Calculations on cubic LiNi2Si [#225] with PBEsol yield an average volume per atom of 10.3 A^3/atom.
With PBEsol, we obtain for trigonal TaW2 [#164] an average volume per atom of 16.2 A^3/atom.
With EAM (force field), we obtain for cubic AgAl2Co [#225] an average volume per atom of 15.8 A^3/atom.
Calculations on tetragonal AgLaPb2 [#129] with PET-OMAD-S (machine-learned potential) yield an average volume per atom of 26.7 A^3/atom.
With PBE, we obtain for trigonal ordered In0.5Ga0.5N [#156] an average volume per atom of 14.1 A^3/atom.
Calculations on InAlP2 [P3m1] (-4.5% biaxial strain in the (0001) plane) with PBE yield an average volume per atom of 21.9 A^3/atom.
With r²SCAN, we obtain for hexagonal Be (beryllium) [#194] (+1.2% [0001] uniaxial strain) an average volume per atom of 8.0 A^3/atom. As measured, unstrained Be (P63/mmc) has a volume of 8.11 Å³/atom (diffraction).
With PBE, we obtain for orthorhombic ZnSe (zinc selenide) [#36] an average volume per atom of 23.5 A^3/atom. In the lab, ZnSe (F-43m) shows a volume of 22.76 Å³/atom (diffraction).